| Crystal | Space group | Case | experiment | Theory | Result |
|---|---|---|---|---|---|
| GaTe | R3m | - | GaTe (C2/m): thermal conductivity = 8 W/(m K) (single crystal, 300 K, laser flash) | r²SCAN+D4 | lattice thermal conductivity along a at 300 K by the Boltzmann equation in r2SCAN 18.40 W/(m K); lattice thermal conductivity along b at 300 K by the Boltzmann equation in r2SCAN 18.40 W/(m K); lattice thermal conductivity along c at 300 K by the Boltzmann equation in r2SCAN 1.37 W/(m K); share of the heat-carrying phonons' scattering that is by four-phonon collisions at 300 K by the Boltzmann equation in r2SCAN 13.1 %; free path beyond which half of the heat is carried at 300 K by the Boltzmann equation in r2SCAN 115.4 nm; mean lattice thermal conductivity with one isotope of each element at 300 K by the Boltzmann equation in r2SCAN 13.34 W/(m K) |
| tetragonal Fe2 Na1 Si2 | I4/mmm | - | - | r2SCAN meta-GGA | net magnetic moment 0.67 μB per atom |
| LaV3O9 | P21/m | - | - | r2SCAN meta-GGA | density 4.19 g/cm³; energy above competing phases 14 meV/atom; cohesive energy 6.18 eV/atom |
| Ba4Ti3O10 | Fmm2 | - | - | HSE06 hybrid DFT | theoretical least direct gap 4.12 eV |
| SrP2 | P21/c | - | - | r²SCAN+rVV10 | net magnetic moment 0.00 μB per atom |
| orthorhombic As4 Hf1 Y3 | Cmmm | - | - | r2SCAN meta-GGA | formation energy -1.64 eV per atom |
| monoclinic Ca1 O6 V4 | C2/c | temperature: 300 | - | Boltzmann equation in the hybrid HSE06 | mean width of the phonons, as a share of their frequency, at 300 K by the Boltzmann equation in HSE06 1.51 %; share of the lattice thermal conductivity that is tunnelling between modes at 300 K by the Boltzmann equation in HSE06 6.43 % |
| rhombohedral Sb1 Sc1 Se3 | R3m | - | - | r²SCAN+rVV10 | static dielectric constant 38.9 |